PBEsol run on layered perovskite Sr2MoO4, +0.8% biaxial strain in the (100) plane finished: lattice constant c = 12.91 Å, density = 5.716 g/cm³, mean distance to the nearest neighbour = 2.125 Å, shortest distance from O to its first shell of neighbours = 1.931 Å, longest distance from O to its first shell of neighbours = 2.107 Å, strain normal to the (100) plane = -0.374 %; vs lab value: unstrained Sr2MoO4 (K2MgF4 type, I4/mmm): a = 3.92, c = 12.84 Å
r2SCAN run on tetragonal ordered Sn0.125Si0.875 [P-4m2] finished: elastic constant C33 = 150.2 GPa, elastic constant C44 = 71.36 GPa, Poisson's ratio (Hill average) = 0.220, Vickers hardness (empirical estimate) = 9.107 GPa, longitudinal speed of sound in a polycrystal = 7.462 km/s, transverse speed of sound in a polycrystal = 4.472 km/s
GFN1-xTB (tight binding) run on cubic ordered Ga0.75In0.25N [P-43m] finished: volume = 13.8 Å³/atom
PBEsol run on orthorhombic PtNiS2 [Pmmm], +1.5% biaxial strain in the (001) plane finished: longest distance from Ni to its first shell of neighbours = 2.171 Å, strain normal to the (001) plane = -1.218 %
GLLB-SC run on CsO [Immm], +3% uniaxial strain along [001], other dimensions held finished: mean electron mass = 0.74 m_e
RPBE run on tetragonal ordered W0.75Mo0.25O3 [P4] finished: hole mass (harmonic mean over directions) = 2.328 m_e
RPBE run on rhombohedral Li2TiWO6 [R3] (remark: doubtful: it includes the strain energy of another functional's geometry) finished: energy of formation = -2.30 eV/atom
WC run on orthorhombic K2GeAs2 [Ibam] finished: hole mass (harmonic mean over directions) = 0.978 m_e
rev-vdW-DF2 run on monoclinic Ge8SSe3Te4 [Pm], +0.8% uniaxial strain along [010] finished: mean electron mass = 0.25 m_e
r2SCAN+rVV10 run on rhombohedral InGaZnO4 [R3m], -0.8% biaxial strain in the (0001) plane finished: volume = 11.5 Å³/atom
r2SCAN run on trigonal ordered AlP0.5As0.5 [P3m1], -0.75% biaxial strain in the (0001) plane finished: energy relative to the unstrained cell = 1.443 meV/atom, mean in-plane stress, positive in tension = -1.436 GPa
PBE run on monoclinic FeCoNi [P2/m], +0.8% uniaxial strain along [001] finished: net moment = 1.64 μB/atom; vs lab value: unstrained Fe0.333Co0.333Ni0.333 (alloy, Fm-3m): saturation moment per atom = 1.702 μB (5 K, SQUID magnetometry)
PBE+D3(BJ) run on trigonal ordered In0.5Al0.5N [P3m1], +1.5% uniaxial strain along [0001] finished: calculated band gap = 0.51 eV; vs lab value: In0.5Al0.5N (alloy, wurtzite, P63mc): optical gap = 2.56 eV (film, sputtered on sapphire, degenerate n-type 10^20-10^21 cm-3, Burstein-Moss shifted)
MACE-MPA-0 (machine-learned potential) run on trigonal Cu2InGaO4 [P-3m1], at 3 GPa finished: lowest optical phonon at the zone centre (negative if imaginary) = 42.05 cm⁻¹
GW (G₀W₀@PBE) run on trigonal ScYGaN3 [P3m1] finished: calculated band gap = 1.58 eV
PBE run on monoclinic GeC3Si6 [Cm], -1% biaxial strain in the (001) plane finished: density of states within about 0.2 eV of the Fermi level = 0.137 states/eV per atom
revPBE run on TaNb3N4 [P-6m2] (remark: doubtful) finished: density of states within about 0.2 eV of the Fermi level = 0.092 states/eV per atom
PBE run on LaTiTaO6 [P312] finished: energy of formation = -3.21 eV/atom
PBEsol run on hexagonal AgAu4Pd [P-6m2], at 12 GPa finished: volume = 16.0 Å³/atom
PET-OMAD-S (machine-learned potential) run on monoclinic InGa5Sb2As4 [Pm] finished: energy of formation = -0.20 eV/atom
PBE run on Ge3Si [P-4m2], +1% uniaxial strain along [001] (remark: without LO-TO splitting) finished: top optical phonon = 381 cm-1
r2SCAN run on TaMoSeTe3, ultrathin sheet, +2% uniaxial strain in its plane, at right angles to a shortest lattice vector finished: density of states within about 0.2 eV of the Fermi level = 0.630 states/eV per atom, energy relative to the unstrained cell = 3.460 meV/atom, uniaxial stress, positive in tension = 1.546 N/m
optB88-vdW run on cubic IrSb3 [Im-3] finished: calculated band gap = 0.00 eV
PET-MAD-S 1.6 (machine-learned potential) run on cubic V6GaSi [Pm-3], -1.5% biaxial strain in the (001) plane finished: volume = 13.0 Å³/atom